Rb3SbSe3 (P213): calculated and measured properties

### Volume
| source | value | notes |
|---|---|---|
| r²SCAN | 38.32 Å³/atom | calculated |
| HSEsol | 36.94 Å³/atom | calculated |
| r²SCAN+rVV10 | 36.74 Å³/atom | calculated |
| experiment | 37.37 Å³/atom | diffraction |